Ta2NbSi6 (space group C222), (001) surface, 19.7 Å film | r2SCAN (remark: doubtful: it includes the strain energy of another functional's geometry) | surface formation energy: 2.5 J/m^2
MnCoS2 (space group P-3m1) | PBE (remark: doubtful: it includes the strain energy of another functional's geometry) | E_form: -0.4 eV per atom
ZnAg3 (space group P6_3/mmc), neutral O_i, 24-atom cell | r2SCAN | maximum host-atom displacement: 0.307 angstrom
Hf2CO (space group R-3m) | PBEsol | volume: 12 Å^3/atom
Rb2Sn2O3 (space group R-3m) | SevenNet-0+D3(BJ) (machine-learned potential) | volume: 23 Å^3/atom; vs measured: volume 23.07 Å³/atom (diffraction)
La2Pt3AuSi4 (space group C2), Ge_Si (site 1 of 2), 1 in 12 | r2SCAN+D3(BJ) (remark: doubtful: it includes the strain energy of another functional's geometry) | substitutional energy: 0.4 eV
ordered In0.5Al0.5Se0.5Te0.5 (space group Pm) | PBE+D3(BJ) | calculated Eg: 0.6 eV
CuO (space group P42/mmc), (101) surface, 7.6 Å film | PBEsol | mean nearest-neighbor separation: 1.856 angstrom | geometric slab thickness excluding atomic radii: 6.058 angstrom | shortest interatomic distance: 1.819 angstrom
CdI2-type PtO2, atomically thin sheet, 2 layers | PBE+D3(BJ) | electron affinity (EA): 5.4 eV
ordered Ga0.5Al0.5P (space group R3m), neutral Ga_P (next to 1 Al and 3 Ga), 28-atom cell, from the pure elements | rSCAN (remark: doubtful: it includes the strain energy of another functional's geometry) | energy of formation: 3.2 eV
Au5Ag (space group C2/m), (100) surface, 14.3 Å film | MACE-MPA-0 (machine-learned potential) | surface formation energy: 0.6 J/m^2
Ca2InN (space group Cmcm) | rev-vdW-DF2 | D(E) averaged from about 0.4 eV below to about 0.4 eV above EF: 0.278 states/eV per atom
beta-Si3N4 (space group P6_3/m), (0001) surface plane, 7.3 Å film | PBE0@PBE | calculated Eg: 4.1 eV; vs measured: bulk Si3N4 (amorphous): band gap 5.0 eV (approximate value)
ordered In0.5Al0.5P (space group Pmc2_1) | PBE (remark: doubtful: it includes the strain energy of another functional's geometry) | E_form: -0.4 eV per atom
Nb2MoN3 (space group P-6m2), B_N (next to 3 Mo and 3 Nb), 1 in 12 | LAK | D(E) averaged from about 0.4 eV below to about 0.4 eV above EF: 0.162 states/eV per atom
BiSb5Te9 (space group Cm) | rev-vdW-DF2 | volume: 33 Å^3/atom